At the DFT (PBE) level, Au substituting for Cd (site 7 of 8) in Cd8SSe4Te3 (P3m1) (12.5% Au) shows a lattice parameter a of 4.431 Å, a cell parameter along the c axis of 29.24 Å, an average distance from the impurity site to the 4 nearest atoms of 2.674 Å and a ΔV_atom/V_atom of -1.874 %.
According to DFT (PBEsol), hcp nickel (P6_3/mmc, #194) has a lattice parameter a of 2.447 Å, a cell parameter along the c axis of 4.014 Å, a density of 9.367 g/cm3, a mean nearest-neighbour distance of 2.447 Å and a minimum distance between any two atoms of 2.447 Å. Measurements on it find a = 2.495, c = 4.088 Å (α, hcp, 298 K). Measurements on Ni (Fm-3m) find a density of 8.8 g/cm³.
According to r2SCAN meta-GGA, Ti_Sc (site 1 of 2) in YSc4N5 (yttrium scandium nitride) (Immm, #71) (12.5% Ti doping) has a lattice parameter a of 3.210 Å, a lattice parameter b of 4.582 Å, a cell parameter along the c axis of 16.13 Å, an average distance from the impurity site to the 6 nearest atoms of 2.184 Å and a ΔV_atom/V_atom of -2.244 %.
According to DFT (PBE), Bi_Sb (next to 4 Al) in ordered Ga0.6Al0.4Sb (I-4m2, #119) (10% Bi doping) has a lattice parameter a of 4.420 Å, a cell parameter along the c axis of 31.10 Å, an average distance from the impurity site to the 4 nearest atoms of 2.754 Å and a ΔV_atom/V_atom of 0.869 %.
According to DFT (PBE), Bi_Zr in HfZrTiN3 (hafnium zirconium titanium nitride) (P3m1, #156) (substituted fraction x = 1/4) has a lattice parameter a of 3.204 Å, a cell parameter along the c axis of 7.803 Å, an average distance from the impurity site to the 6 nearest atoms of 2.415 Å and a ΔV_atom/V_atom of 3.452 %.
According to DFT (PBE), ζ′-Au5Sn has a lattice parameter a of 5.177 Å and a cell parameter along the c axis of 14.66 Å. Experiment gives it a = 5.092, c = 14.333 Å (diffraction).
According to PBE+D3(BJ), CdI2-type platinum diselenide (-2% biaxial strain in the (0001) plane) has a lattice parameter a of 3.696 Å and a cell parameter along the c axis of 4.961 Å. As measured, unstrained PtSe2 (CdI2 type, P-3m1) has a = 3.732, c = 5.072 Å.
At the DFT (PBE) level, a slab model of the (11-20) surface of indium nitride (roughly 7 angstroms thick) shows a lattice parameter a of 5.777 Å, a lattice parameter b of 6.188 Å, a mean nearest-neighbour distance of 2.123 Å and a distance between the outermost atomic planes of 5.483 Å.